With PBE+D3(BJ), we obtain for substitutional phosphorus on the selenium site (P_Se) in MoSeTe (P-6m2, No. 187) (1 out of 8) an a of 3.384 Å, a unit-cell edge length c of 12.97 Å, an average distance from the dopant site to its 3 nearest neighbors of 2.431 Å and a ΔV/V (per-atom volumes) of -1.753 %. With rigid-ion Morse (force field), we obtain for magnesium zinc oxide (MgZnO2) (P-4m2, No. 115) a GH of 33.76 GPa, an isotropic Young's modulus in the Voigt–Reuss–Hill (VRH) scheme of 93.53 GPa and a ΔH_mix relative to ZnO (F-43m) and MgO (F-43m) of -0.207 meV/atom. Calculations on LiAuAsCl (Pmmn) with PBEsol yield an a of 4.757 Å, a cell parameter along the b axis of 4.761 Å, a unit-cell edge length c of 6.958 Å, a theoretical density of 6.623 g/cm3, an average nearest-neighbor distance of 2.478 Å and a shortest interatomic distance of 2.408 Å. Calculations on the Cd2HgS2Se(11-20) surface (P3m1, No. 156) (film thickness 4.2 Å) with PBEsol yield an EA of 4.03 eV. Calculations on a two-dimensional (2D) nanosheet of Sn2GeSe6 (C2/m, No. 12) (thickness of 2 layers) with vdW-DF-cx yield a valence band maximum below the vacuum level of 5.86 eV. With HSE03, we obtain for magnesium cadmium zinc oxide (MgCdZn4O6) (R3, No. 146) a theoretical widest DOS gap near the Fermi level EF of 2.386 eV and a theoretical energy separation between the highest filled and lowest empty states of 2.386 eV. Calculations on the Ag-Cu-Sn compound AgCu2Sn (P-6m2, No. 187) with LDA yield a DOS within ~0.2 eV of EF of 0.397 states/eV per atom, a ⟨vF⟩ of 9.820 10⁵ m/s, a C11 of 109.7 GPa, a C12 of 116.3 GPa, a C13 of 81.89 GPa and a C33 of 165.0 GPa. Calculations on MoAs (I41md) (under +0.5% of biaxial strain in the (001) plane) with PBE yield a DOS within ~0.4 eV of EF of 0.680 states/eV per atom. Calculations on Pd substituting for Au in Au (Fm-3m) (1 in 27) with PBE yield an a of 4.148 Å, an average distance from the dopant site to its 12 nearest neighbors of 2.916 Å and a ΔV/V (per-atom volumes) of -0.584 %. With HSE06@PBE, we obtain for the AgSrSeF(100) surface (P4/nmm, No. 129) (film thickness 4.2 Å) a valence band maximum below the vacuum level of 5.10 eV. With rev-vdW-DF2, we obtain for a (010)-oriented surface of hafnium ruthenium titanium nitride (HfRuTiN3) (Imm2, No. 44) (film thickness 6.2 Å) a DOS within ~0.2 eV of EF of 0.156 states/eV per atom. With MACE-MPA-0 (machine-learned potential), we obtain for a neutral hydrogen interstitial (H_i) in niobium tungsten molybdenum sulfide (NbWMo2S8) (Pmm2, No. 25) (24-site supercell, all Δμ = 0 relative to the elemental phases) (remark: doubtful: it includes the strain energy of another functional's geometry) an energy of formation of 0.21 eV. With PBEsol, we obtain for a two-dimensional (2D) nanosheet of hafnium zirconium selenide (HfZrSe4) an EA of 5.12 eV. With PET-OMat-S (machine-learned potential), we obtain for scandium aluminum gallium nitride (Sc3AlGaN5) (Imm2, No. 44) a largest normal-mode wavenumber at the simulation cell's Brillouin-zone center of 662.2 1/cm. With PBEsol, we obtain for a neutral vacant aluminum site (Va_Al) in lanthanum yttrium aluminum oxide (LaYAl2O6) (R32, No. 155) (supercell of 40 atoms) a cell spin magnetic moment of 2.999 μB and a maximum spin magnetic moment on a single atom of 0.378 μB. With PBEsol, we obtain for a (001)-oriented surface of Zn-Pt compound ZnPt (P213, No. 198) (film thickness 4.9 Å) a DOS within ~0.2 eV of EF of 0.431 states/eV per atom. Calculations on Pt3AuAg (P-1) with PBEsol yield a ΔHf of 0.04 eV per atom. With LDA, we obtain for a (100)-oriented surface of sodium zinc antimonide (NaZnSb) (P4/nmm, No. 129) (film thickness 6.6 Å) a work function of 3.47 eV. Calculations on the GeSiO4(001) surface (C2, No. 5) (film thickness 6.3 Å) with r2SCAN yield a γ_surf of 1.39 J m-2. Calculations on face-centered cubic ruthenium with PBE yield a mean atomic volume of 13.7 A^3/atom. Experimentally, Ru (P63/mmc) has a volume of 13.55 Å³/atom (diffraction). With LDA, we obtain for the In3P2Sb(11-20) surface (P3m1, No. 156) (film thickness 8.7 Å) (remark: doubtful: it includes the strain energy of another functional's geometry) a γ_surf of 0.58 J m-2. Calculations on SnAlN2Br (I-4m2, No. 119) with PET-OMAD-S (machine-learned potential) yield a mean atomic volume of 15.5 A^3/atom. Calculations on GeSiCSn (P3m1, No. 156) with PBE yield a DOS within ~0.2 eV of EF of 0.068 states/eV per atom. With PBE+D3(BJ), we obtain for a two-dimensional (2D) nanosheet of SiSSe (remark: doubtful) a valence band maximum below the vacuum level of 5.82 eV. Calculations on a neutral vacant carbon site (Va_C) in CSi3 (P-4m2, No. 115) (C-rich environment, 32 atoms per supercell) with PET-OMat-S (machine-learned potential) yield an energy of formation of 1.12 eV. With PET-OMAD-S (machine-learned potential), we obtain for a two-dimensional (2D) nanosheet of In3TeSeS a mixing energy relative to isostructural In3Se2S and In3Te2S sheets of -2.500 meV/atom. With MACE-MPA-0+D3(BJ) (machine-learned potential), we obtain for Ca2LiNaH2Si2O8 (P1, No. 1) a GH of 45.59 GPa, an isotropic Young's modulus in the Voigt–Reuss–Hill (VRH) scheme of 114.2 GPa, a largest normal-mode wavenumber at the simulation cell's Brillouin-zone center of 2278 1/cm, a ΔH_mix relative to NaCaHSiO4 (P21) and LiCaHSiO4 (P21) of 2.980 meV/atom, a νH of 0.253 and a vL (polycrystal) of 7.123 km s⁻¹. With LDA, we obtain for a (110)-oriented surface of tetrataenite (FeNi) (film thickness 7.0 Å) a net magnetization of 1.68 Bohr magnetons per atom. With LDA+U, we obtain for 2H-barium manganite (P63/mmc, No. 194) (remark: not the ground state) a net magnetization of 0.60 Bohr magnetons per atom. With SevenNet-0 (machine-learned potential), we obtain for ZrHfScY3O10 (Cm, No. 8) a GH of 48.40 GPa, an isotropic Young's modulus in the Voigt–Reuss–Hill (VRH) scheme of 130.5 GPa, a largest normal-mode wavenumber at the simulation cell's Brillouin-zone center of 697.7 1/cm, a ΔH_mix relative to Y4HfZrO10 (Amm2) and Sc4HfZrO10 (Amm2) of 13.07 meV/atom, a νH of 0.348 and a vL (polycrystal) of 6.457 km s⁻¹. With SCAN, we obtain for a substitutional iodine dopant (I_Se) in selenium (Se) (Pm-3m, No. 221) (1 out of 64) a DOS within ~0.4 eV of EF of 0.504 states/eV per atom. With PBE, we obtain for a (010) surface slab of barium aluminum silicide (Ba3Al2Si2) (thickness ≈ 10 Å, Sr substituted for the outermost Ba) an average nearest-neighbor distance of 2.879 Å, a thickness between the outermost atoms of 7.860 Å and a nearest-neighbor distance between a substituted site and the rest of the film of 3.343 Å.